{"formula": "3R-AgRhO₂", "xc": "r2SCAN", "electronic part of the relative permittivity at the r²SCAN level": 10.29}
{"formula": "Sc₂Ti₃CN₄", "sg": "R3̄m", "xc": "r2SCAN", "ρ [g/cc]": 4.81, "cohesive energy [eV per atom]": 6.56, "DOS at the Fermi level [per eV per atom]": 0.355}
{"formula": "BaSn₄Te₅", "sg": "I4/m", "xc": "HSE06", "calculated electronic band gap [eV]": 1.03}
{"formula": "OsSbP", "sg": "Pmn2₁", "xc": "r2SCAN+rVV10", "decomposition energy (negative if stable) [meV per atom]": 51}
{"formula": "LuHfN₂", "sg": "R3̄m", "xc": "r2SCAN, for the best-conducting or the mean polarisation", "lowest plasmon resonance energy (max-conductivity or avg. polarization) [eV]": 2.55}
{"formula": "ScZrAl", "sg": "P6₃/mmc", "xc": "r2SCAN", "ρ [g/cc]": 4.33, "cohesive energy [eV per atom]": 4.79, "DOS at the Fermi level [per eV per atom]": 0.48}
{"formula": "Zr₃Ru", "sg": "P4/mmm", "xc": "PBE", "ρ [g/cc]": 7.71, "decomposition energy (negative if stable) [meV per atom]": 24, "cohesive energy [eV per atom]": 6.64, "DOS at the Fermi level [per eV per atom]": 0.94}
{"formula": "RbLiSnO2", "sg": "C2/m", "xc": "rev-vdW-DF2", "net spin moment [μB/atom]": 0.00}
{"formula": "TbSc₄S₅", "sg": "I4/m", "xc": "the Hubbard-I limit (on PBEsol, with multiplets scaled to measurement)", "f-ion valence in the Hubbard-I approximation": 3, "energy to transfer an electron from the valence band to the f shell (Hubbard-I) [eV]": 2.5}
{"formula": "MoSb₂O₆", "sg": "Fmm2", "xc": "r2SCAN", "average volume per atom [A^3/atom]": 14.5, "expt.": "MoSb2O6 (P-1): volume 14.05 Å³/atom (diffraction)"}
{"formula": "Zr₆TcSb₂", "sg": "P6̄2m", "xc": "PBEsol", "room-temperature resistivity [μΩ·cm]": 151.5}
{"formula": "CsBiSb", "sg": "C2/m", "xc": "r2SCAN+rVV10", "average volume per atom [A^3/atom]": 45.0}